Computed values

At the DFT-PBEsol level, a two-dimensional (2D) nanosheet of CdSn3O4 shows a lattice parameter a of 4.204 Å, a lattice parameter b of 7.215 Å, a nearest-neighbor distance averaged over all atoms of 2.169 Å and a distance between the outermost atomic planes of 2.283 Å. At the PET-OMat-S (machine-learned potential) level, NbTiSi4 in F222, #22 shows a cell volume per atom of 14 A^3/atom. According to BLYP, spinel magnesium chromite (remark: not the ground state) has a net magnetization of 0.9 Bohr magnetons per atom. According to r²SCAN+rVV10, germanium monosulfide (GeS) in P63mc, #186 (remark: doubtful: it relaxed to a cell whose proportions differ from the given one's by over 8%) has a min. optical phonon freq. at Γ (imag. as negative) of 45.34 cm^-1. At the RPBE level, B2 CoFe in Pm-3m, #221 (-2% uniaxial strain along [110]) shows a net magnetization of 2.3 Bohr magnetons per atom. Experimentally, unstrained CoFe (ordered CsCl type, Pm-3m) has a saturation moment per atom of 2.5 μB (298 K, atomically ordered, approximate value). According to PBEsol+D3(BJ), Sr3AsBi in Pm-3m has a bulk modulus K of 34 GPa. At the DFT-PBEsol level, YAgTe2 in P-421m (+1% uniaxial strain along [110]) shows a lattice parameter a of 6.965 Å, a cell length c of 4.667 Å, a ρ of 6.630 g/cc, a nearest-neighbor distance averaged over all atoms of 2.891 Å, a smallest first-neighbour distance of yttrium of 2.966 Å and a maximum distance from Y to its first-shell neighbors of 3.149 Å. In experiments on unstrained YAgTe2 (tetragonal, AgGdTe2 type, P-421m), the density is 6.45 g/cm³ (X-ray). In experiments on unstrained YAgTe2 (low-temperature tetragonal, P-421m), a = 7.149, c = 4.593 Å (powder XRD). At the DFT-PBEsol level, In5GaN6 in P3m1, #156 (remark: doubtful) shows a Voigt–Reuss–Hill shear modulus of 56.31 GPa, an E_Hill of 149.1 GPa, an elastic constant C11 of 217.5 GPa, an elastic constant C12 of 108.8 GPa, an elastic constant C13 of 91.52 GPa and an elastic constant C33 of 250.3 GPa. According to DFT-r2SCAN, CuPt-ordered GaAs0.5Sb0.5 in R3m, #160 has a cell volume per atom of 26 A^3/atom. According to DFT-PBEsol, WNbO4 in Cmmm, #65 (-1% uniaxial strain along [010]) has a maximum distance from O to its first-shell neighbors of 2.064 Å and an average lateral strain of 0.205 %. According to PBE+D3(BJ), selenium (Se) in Pm-3m, #221 (started as R-3m) has a cell volume per atom of 22 A^3/atom. In the lab, Se (P21/c) shows a volume of 28.47 Å³/atom (173 K, diffraction). At the PBE+D3(BJ) level, HfSnS2Se2 in P3m1, #156 (-3% biaxial strain in the (0001) plane) shows a calculated E_g of 0.2 eV.